First-principles data

Q: What does PBE0 give for ScB3N4 [P3m1, #156]?
A: The computed minimum direct energy gap is 3.856 eV.

Q: What does DFT-PBEsol give for WCoNiSi6 [P3m1]?
A: The density of states within about 0.2 eV of the Fermi energy is 0.277 states/eV per atom.

Q: What does r2SCAN+rVV10+SOC give for Zn3SeTe2 [I-4m2, #119] (remark: without LO-TO splitting)?
A: The highest phonon wavenumber at q = 0 (without LO–TO splitting) is 209 1/cm.

Q: What does PET-OMat-S (machine-learned potential) give for Al3Ga2YN6 [Cm, #8]?
A: The K0 is 160 GPa.

Q: What does DFT (LDA) give for BiSbTe3 [R3m, #160] (remark: doubtful: the gap is so narrow that the bands may be crossed or inverted)?
A: The computed minimum direct energy gap is 0.039 eV.

Q: What does DFT-PBEsol give for BiAlO3 [R3m]?
A: The hole conductivity effective mass (directional harmonic mean) is 2.168 m_e.

Q: What does DFT-PBEsol give for VTaSe5 [I4mm, #107]?
A: The volume is 36.2 Å^3/atom.

Q: What does HSE06@PBE give for α-TeO2 ((100) in-plane biaxial strain of +3%)?
A: The computed bandgap is 4.04 eV.
In experiments on TeO2 (P41212), the optical gap is 3.69 eV (from a Tauc plot for an indirect gap, at room temperature, by diffuse reflectance, on a powder).

Q: What does DFT (LDA) give for ScIn2YN4 [P3m1]?
A: The volume is 15.2 Å^3/atom.

Q: What does PBE0@PBE give for an isolated sheet of As4Se3S3 (uniaxial Δa/a0 = +1%, with a the shortest lattice vector) (remark: doubtful)?
A: The VBM depth below vacuum is 6.22 eV.

Q: What does mBJ give for AlInSb2 [P-4m2, #115] (+1% strain along the [100] axis, no transverse cell relaxation)?
A: The computed bandgap is 1.09 eV.

Task: estimate the HSE06@PBE result for GeSi4C5 [Cm, #8] (+3% strain along the [010] axis, no transverse cell relaxation).
Answer: computed minimum direct energy gap 2.971 eV

Q: What does DFT-PBE give for GaIn2YO6 [R3, #146] (uniaxial [1-100] strain of +2%)?
A: The volume is 12.8 Å^3/atom.

Task: estimate the GW (G₀W₀@PBE) result for GeSi7 [P-43m, #215] ((001) in-plane biaxial strain of -2.4%).
Answer: computed bandgap 0.66 eV

Q: What does HSE06@PBE give for NbNO [I4_1md, #109]?
A: The computed minimum direct energy gap is 2.818 eV.
Measurements on NbNO (P21/c) find a band gap of 2.1 eV (film).

Task: estimate the revPBE+D3(BJ) result for Sn3N4 [I-43d, #220].
Answer: hole conductivity effective mass (directional harmonic mean) 0.931 m_e, Hill shear modulus 17.93 GPa, Young's modulus E in the Hill approximation 48.76 GPa, elastic stiffness constant C11 68.03 GPa and elastic stiffness constant C12 53.05 GPa
In the lab, Sn3N4 (γ, spinel, Fd-3m) shows a shear modulus of 64 GPa (nanoindentation).

Task: estimate the HSE06@PBE result for Mo2W2S7Se [Pm, #6] ((001) biaxial strain, ε∥ = -2.4%, ε⊥ = 0).
Answer: computed minimum direct energy gap 1.753 eV

Q: What does DFT-PBEsol give for GeZr2NbO8 [P-4m2, #115]?
A: The volume is 10.8 Å^3/atom.

Q: What does HSEsol give for TaPb2ScO6 [Pmm2, #25] (uniaxial [001] strain of +1%)?
A: The computed bandgap is 3.63 eV.

Q: What does GLLB-SC give for 4H-SiC ((10-10) in-plane biaxial strain of -1.5%)?
A: The computed bandgap is 3.55 eV.
When unstrained SiC (4H, P63mc) is measured, the band gap is 3.26 eV (indirect).

Q: What does rVV10 give for Ge2TeSe [Pmc2_1, #26] ((001) in-plane biaxial strain of -1.2%)?
A: The lowest optical phonon frequency at Γ (imaginary shown as negative) is 10.90 1/cm.

Task: estimate the PET-OMat-S (machine-learned potential) result for an isolated sheet of Sb2Te3 (-1% in-plane biaxial strain).
Answer: lowest optical phonon frequency at Γ (imaginary shown as negative) 44.68 1/cm

Q: What does vdW-DF-cx give for Ta2Zr2HfN5 [R-3m, #166]?
A: The volume is 11.3 Å^3/atom.

Q: What does DFT-PBEsol give for cubic SrMoO3 [Pm-3m] (on the lattice of BaMoO3)?
A: The average nearest-neighbor distance ⟨dNN⟩ is 2.172 angstrom and the average Sr-site bond length (12 nearest neighbors) is 2.836 angstrom.